crystal  space group  system  theory  volume [Å³/atom]  measured
intermetallic AuMg$_3$Zn$_2$  Amm2  -  r²SCAN  17  -
SrPt$_2$B$_2$C  I4/mmm  -  MS-PBEl  13  -
intermetallic Hf$_2$TiZr$_6$Ag$_3$  Cmmm  +1.5% biaxial strain in the (001) plane  GGA-PBEsol  20  -
cesium rubidium gold phosphide (Cs$_3$RbAu$_2$P$_2$)  Pm  +1.5% biaxial strain in the (001) plane  optB88-vdW  34  -
yttrium nickel phosphide (YNiP$_2$)  I-4m2  -  r²SCAN  17  -
magnesium silver tin selenide (MgAg$_2$SnSe$_4$)  I-42m  -0.5% biaxial strain in the (100) plane  HSEsol  27  -
ScZn2  P-62m  -  r²SCAN  17  -
intermetallic La$_5$Ga  Cmmm  -  r²SCAN  32  -
intermetallic NbVAu$_2$  P4/mmm  +1.5% biaxial strain in the (110) plane  PET-OMat-S (machine-learned potential)  17  -
alpha-dilithium oxide  -  +1.6% uniaxial strain along [110]  rigid-ion Morse (force field)  8  unstrained Li2O (Fm-3m): volume 8.18 Å³/atom (diffraction)
mercuric cyanamide  P2$_1$/c  -  r²SCAN+rVV10  15  volume 15.25 Å³/atom (diffraction)
tungsten zirconium titanium nitride (WZr$_2$TiN$_4$)  Pmm2  -  HSE  11  -
Al$_2$SiSe  I-42d  -  PET-OMAD-S (machine-learned potential)  23  -
titanium platinum oxide (TiPt$_2$O$_6$)  P-31m  -  PET-OMat-S (machine-learned potential)  11  -
CsKScBiTe4  P2/m  -  r²SCAN  37  -
In$_4$BP$_5$  R3m  -  PET-OMAD-S (machine-learned potential)  23  -
hafnium aluminum carbide (Hf$_2$AlC)  R-3m  -  r²SCAN+rVV10  16  -
hafnium molybdenum vanadium carbide (HfMo$_2$VC$_4$)  I4/mmm  -  PET-MAD-S 1.6 (machine-learned potential)  10  -
InAl$_4$PSb$_4$  R3m  -  MS-PBEl  29  -
BaSrHgAs2  Cmc21  -  GGA-PBEsol  29  -
BiSbAlS$_4$I  Cm  -  r²SCAN+D3(BJ)  25  -
intermetallic LaMg$_2$Zn$_2$  C2/m  -  GGA-PBEsol  23  -
GeSi4  C2/m  -  DFT-LDA  20  -
intermetallic Co$_2$MnSn  Fm-3m  -  r²SCAN+rVV10  13  volume 13.57 Å³/atom (diffraction)